Calculated properties

## silica (SiO$_{2}$) (space group P2$_{1}$/c), +1.5% equibiaxial strain in (100)
DFT-PBEsol results
calculated smallest direct gap: 5.540 eV
observed: unstrained SiO2 (P42/mnm): optical gap = 8.75 eV (single crystal, 290 K, optical absorption threshold)